Simulation summary

According to r2SCAN+D3(BJ)-ATM, MgMoO4 (space group C2/c) has a volume of 11.8 Å³ per atom. Experiment gives MgMoO4 (C2/m) a volume of 13.23 Å³/atom (293 K, diffraction).

According to r2SCAN+D3(BJ), YPdAs<sub>2</sub> (yttrium palladium arsenide) (space group P4/nmm, tetragonal) has a volume of 19.2 Å³ per atom.

According to r2SCAN+rVV10, a Hf-for-La substitution (Hf<sub>La</sub>) in SrLa<sub>2</sub>S<sub>2</sub>F<sub>4</sub> (space group I4/mmm, tetragonal) (substituted fraction x = 1/10) has a theoretical widest gap near the Fermi level of 2.105 eV and a theoretical gap between filled and empty levels of 0.000 eV.

According to EAM (force field), a (110)-oriented surface of Ti-Fe-Al compound TiFe<sub>3</sub>Al<sub>2</sub> (space group P4/mmm, tetragonal) (film thickness 12.2 Å) has a surface energy of 1.44 J/m².